{"formula": "SnGeSeTe(112̄0)", "sg": "R3m", "case": "4.2 Å film", "xc": "optB88-vdW", "ionization energy [eV]": 5.1}
{"formula": "In₄TeSeS₂", "sg": "Cm", "case": "ultrathin sheet, 1 layer", "xc": "PBE+D3(BJ)", "remark": "doubtful", "ionization energy [eV]": 5.6}
{"formula": "Bi₂Sb₄Se₃Te₆", "sg": "C2/m", "case": "ultrathin sheet, 1 layer", "xc": "LDA", "ionization energy [eV]": 5.1}
{"formula": "TiO₂-B(110)", "case": "7.2 Å film", "observed": "TiO2 (P42/mnm): ionisation energy = 8.2 eV ((110) face)", "xc": "r2SCAN", "ionization energy [eV]": 7.6}
{"formula": "Re₃Se₄Cl", "sg": "P1̄", "case": "ultrathin sheet, 2 layers", "xc": "LDA", "ionization energy [eV]": 6.4}
{"formula": "YAlO₃(112̄0)", "sg": "R3̄c", "case": "7.9 Å film", "xc": "PBEsol", "ionization energy [eV]": 6.5}
{"formula": "InSb₃Se₃Te₃", "case": "ultrathin sheet", "xc": "HSE06@PBE", "remark": "doubtful", "ionization energy [eV]": 5.5}
{"formula": "ordered W₀.₅Mo₀.₅O₃", "sg": "Pmn2₁", "case": "ultrathin sheet, 2 layers", "xc": "LDA", "ionization energy [eV]": 8.2}
{"formula": "GaSe", "case": "sheet", "xc": "PBEsol", "ionization energy [eV]": 5.9}
{"formula": "GaPO₄(100)", "sg": "I4̄", "case": "9.9 Å film", "xc": "WC", "ionization energy [eV]": 8.5}
{"formula": "rock-salt RbBr(001)", "case": "17.0 Å film", "xc": "HSE06", "ionization energy [eV]": 6.6}
{"formula": "Ga2AlNP2", "sg": "Imm2", "case": "(100) surface, 5.4 Å film", "xc": "PBE", "ionization energy [eV]": 5.0}